In5Al2N7 (space group C2) / GFN1-xTB (tight binding) / bulk modulus K 81 GPa
BaAgAs (space group P63/mmc), +3% biaxial strain in the (10-10) plane / HSEsol / calculated lowest direct band-gap energy E_dir 0.267 eV
Y2ScInN4 (space group P2/m) / PBE / calculated lowest direct band-gap energy E_dir 0.813 eV
Eu2Ni5C3 (space group P4/mbm) / PBE+U / unit-cell edge length a 8.286 Å / c-axis lattice parameter 4.037 Å
Hf2ZrTiO8 (space group Cmm2), -3% uniaxial strain along [100], other dimensions held / PBE / ⟨d_NN⟩ 2.002 Å / distance from hafnium to the closest atom in its first coordination shell 2.019 Å / distance from hafnium to the furthest atom in its first coordination sphere 2.111 Å
NaLi3H4 (space group Pmmm), +1.5% biaxial strain in the (100) plane / HSE06@PBE / calculated lowest direct band-gap energy E_dir 4.495 eV
ScIn2YN4 (space group C2/m) / LDA (remark: doubtful: it includes the strain energy of another functional's geometry) / formation enthalpy -1.12 eV/atom
CsLiSnN2 (space group P-4m2), +1% biaxial strain in the (001) plane, other dimensions held / PBEsol / effective mass of electrons 0.20 m₀
h-BN (space group P63/mmc), +0.8% uniaxial strain along [1-100] / GFN1-xTB (tight binding) / calculated lowest direct band-gap energy E_dir 3.326 eV; vs observed: BN (hexagonal (layered), P63/mmc): smallest direct gap = 6.42 eV (film, 300 K, photocurrent excitation spectroscopy)
Cd2Sn2S3Te (space group Pmmm), at 3 GPa / SevenNet-l3i5 (machine-learned potential) / atomic volume 23.4 Å^3/atom
CaCu5-type LaNi5 (space group P6/mmm), -0.8% biaxial strain in the (0001) plane / PET-OMat-S (machine-learned potential) / strain energy per atom 1.351 meV/atom / mean biaxial stress (tension positive) -1.930 GPa
Hf2TiC2N (space group P-3m1) / PBEsol / average DOS within approximately ±0.2 eV of the Fermi level 0.179 states/eV per atom / isotropically averaged Drude plasma energy 5.170 eV / ω_p (basal plane) 5.682 eV / ħω_p,c 3.950 eV / ⟨ρλ⟩ (orientational average) 14.92 10⁻¹⁶ Ω m² / ab-plane ρ × λ 12.38 10⁻¹⁶ Ω m²
W6C5 (space group C2/m) / PBEsol / calculated bandgap 0.00 eV
BaSrInTaO6 (space group F-43m) / SevenNet-l3i5 (machine-learned potential) / bulk modulus K 144 GPa
NaAlSi (space group P4/nmm), +0.75% biaxial strain in the (001) plane / PBEsol / average DOS within approximately ±0.2 eV of the Fermi level 0.138 states/eV per atom / strain energy per atom 0.484 meV/atom / mean biaxial stress (tension positive) 0.759 GPa
InGaNSb (space group Pmc21), +2% uniaxial strain along [001], other dimensions held / PBEsol / average DOS within approximately ±0.2 eV of the Fermi level 0.136 states/eV per atom / strain energy per atom 3.924 meV/atom / uniaxial stress (tension positive) 2.943 GPa
Ti2N2O (space group Cmc21), +3.6% shear strain between [100] and [001] / HSEsol / calculated lowest direct band-gap energy E_dir 3.197 eV
w-aluminum nitride, +2.4% biaxial strain in the (11-20) plane / rSCAN / calculated lowest direct band-gap energy E_dir 4.648 eV; vs observed: unstrained AlN (wurtzite, P63mc): band gap = 6.1 eV (0 K)
In2Ga3As5 (space group R3m) / PBEsol / formation enthalpy -0.24 eV/atom
Sn2SSe, nanosheet, on the lattice of Ge2SSe / LDA / calculated lowest direct band-gap energy E_dir 1.202 eV
MgPbO2 (space group Amm2), -0.5% biaxial strain in the (010) plane / PBEsol / atomic volume 14.0 Å^3/atom
molybdenum(VI) oxide (MoO3), nanosheet, +1% uniaxial strain in its plane, at right angles to a shortest lattice vector, other dimensions held / HSE03 / calculated lowest direct band-gap energy E_dir 4.055 eV
FeCu3 (space group P4/mmm) / PBE / average DOS within approximately ±0.4 eV of the Fermi level 1.006 states/eV per atom / maximum atom-resolved spin moment 2.691 μ_B
aluminum oxide (Al2O3) (space group R3m), +0.8% uniaxial strain along [0001] / PBE / calculated lowest direct band-gap energy E_dir 3.990 eV; vs observed: unstrained Al2O3 (α, R-3c): band gap = 8.8 eV (300 K)
InGaNAs (space group R3m) / PBE / atomic volume 19.7 Å^3/atom
RuNi (space group P4/mmm), +1.5% shear strain between [001] and [100] / r²SCAN / average DOS within approximately ±0.2 eV of the Fermi level 1.218 states/eV per atom / average Fermi velocity 4.096 10⁵ m/s / strain energy per atom 1.569 meV/atom / shear stress component 2.833 GPa
FeNiB2 (space group Amm2) / PBEsol / average DOS within approximately ±0.2 eV of the Fermi level 0.456 states/eV per atom / average Fermi velocity 2.971 10⁵ m/s / spin polarization ratio near the Fermi energy 5.64 % / maximum atom-resolved spin moment 0.880 μ_B
Nb4C3N (space group Pm-3m) / PET-OMat-S (machine-learned potential) / atomic volume 11.3 Å^3/atom
cubic CaRuO3 (space group Pm-3m) / PBEsol / spin polarization ratio near the Fermi energy 8.21 % / maximum atom-resolved spin moment 0.808 μ_B
CaMgFeH6 (space group F-43m) / PBEsol / static ε_r 15.3
Li2Zn2PAs (space group R3m), +3.6% biaxial strain in the (0001) plane / CHGNet 0.3.0 (machine-learned potential) / atomic volume 17.4 Å^3/atom
Sn4Se5S3 (space group Cm), +1% biaxial strain in the (010) plane / HSE06@PBE / calculated bandgap 1.03 eV